In experiments on Rh (Fm-3m), the C44 is 184 GPa (single crystal). Within DFT-PBE, face-centered cubic rhodium is found to have a C33 of 412 GPa, a C44 of 184 GPa and a C66 of 184 GPa. Experiment gives YNaTe4O10 (P42/nbc) a = 8.934, c = 13.485 Å (298 K, diffraction). YNaTe$_{4}$O$_{10}$ (space group #133) was studied in vdW-DF2, where its a-axis lattice constant equals 9.123 Å and its c equals 14.050 Å.